Calculated properties

Al2SeSI2 (P-1)
functional: HSE06+D3
D_calc: 3.498 g cm⁻³
average nearest-neighbor distance ⟨d_NN⟩: 2.384 Å
cell length a: 7.772 Å
unit-cell edge length b: 7.696 Å
c-axis lattice parameter: 8.150 Å
I-site bond distance averaged over the first neighbor shell: 2.465 Å

MgAl2SnO6 (R3)
functional: MACE-MPA-0 (machine-learned potential)
cell volume per atom: 10.1 Å³ per atom

CuNbO3 (C2/m), -2% biaxial strain in the (001) plane
functional: r2SCANh
cell volume per atom: 13.2 Å³ per atom
measured: unstrained CuNbO3 (C2/m): volume = 13.54 Å³/atom (diffraction)

Mg2LaAs2 (P-3m1)
functional: SOGGA
remark: without LO-TO splitting
highest Γ-point phonon frequency: 278 cm⁻¹

Ag2MgSiO4 (I-42m)
functional: N12
electron effective mass: 0.38 m_e

SrAlPt2Ga4 (Amm2), on the lattice of SrMgPt2Ga4
functional: HSE06
N(E) within ~0.2 eV of E_F: 0.313 states/eV per atom

TiCo7 (Fm-3m)
functional: MACE-MPA-0 (machine-learned potential)
bulk modulus B: 185 GPa

NbS2 (R-3m), -1.5% biaxial strain in the (0001) plane
functional: HSE06+D3(BJ)
N(E) within ~0.2 eV of E_F: 0.409 states/eV per atom
avg. Fermi velocity v_F: 6.166 10⁵ m/s
total energy per atom referenced to zero strain: 5.796 meV atom⁻¹
mean in-plane stress σ_∥ (positive = tensile): -3.484 GPa

TiVGe2Si2 (C2), on the lattice of TiNbGe2Si2
functional: r2SCAN+rVV10+SOC
N(E) within ~0.2 eV of E_F: 0.389 states/eV per atom

Al4P2AsSb (R3m)
functional: PET-OMat-S (machine-learned potential)
E_f: -0.42 eV atom⁻¹

YTi2Co2 (Fmmm)
functional: HSE06
calculated electronic band gap: 0.00 eV

gallium iron oxide (P63/mmc)
functional: HSE06
remark: not the ground state
wavenumber of the lowest-lying optical phonon at the Brillouin zone centre (negative if imaginary): 98.41 cm⁻¹

ordered K0.5Na0.5TlCl2 (P2/m)
functional: HSE06
calculated smallest valence-to-conduction band gap at the same k-point: 4.414 eV

Rb2CaThO4 (P2/m)
functional: PBEsol
v_t (polycrystal): 2.594 km/s
Debye temperature Θ_D from the average sound velocity: 327.6 K

9R-BaRuO3 (R-3m), -0.8% uniaxial strain along [0001]
functional: HSE06
cell volume per atom: 13.5 Å³ per atom
measured: unstrained BaRuO3 (R-3m): volume = 13.78 Å³/atom (diffraction)

ScAlCl6 (C2)
functional: r2SCAN+D3(BJ)-ATM+SOC
remark: doubtful
electron effective mass: 3.04 m_e

SrPdO3 (Cmcm)
functional: SevenNet-0+D3(BJ) (machine-learned potential)
remark: doubtful: it relaxed to a cell whose proportions differ from the given one's by over 8%
bulk modulus B: 128 GPa

ordered Sn0.5Ge0.25Si0.25 (C2), +2.4% uniaxial strain along [100], other dimensions held
functional: PET-OMat-S (machine-learned potential)
remark: without LO-TO splitting
highest Γ-point phonon frequency: 392 cm⁻¹

Sr2Cr3As2O2 (I-4m2), at 12 GPa
functional: PBEsol
remark: without LO-TO splitting
highest Γ-point phonon frequency: 563 cm⁻¹

LiCu2BiS4 (I-42m), +1.5% biaxial strain in the (001) plane
functional: r2SCAN
remark: without LO-TO splitting
highest Γ-point phonon frequency: 387 cm⁻¹

NbRu4Zn2Ge (P4/mmm)
functional: r2SCAN
N(E) within ~0.2 eV of E_F: 0.752 states/eV per atom

beta-Nb2C (P-31m)
functional: r2SCAN
wavenumber of the lowest-lying optical phonon at the Brillouin zone centre (negative if imaginary): 142.8 cm⁻¹

inverse Heusler Mn2CoSi
functional: OFR2
remark: doubtful
E_f: -0.40 eV atom⁻¹

Sb4S5 (P21), at 1 GPa
functional: rVV10
wavenumber of the lowest-lying optical phonon at the Brillouin zone centre (negative if imaginary): 27.48 cm⁻¹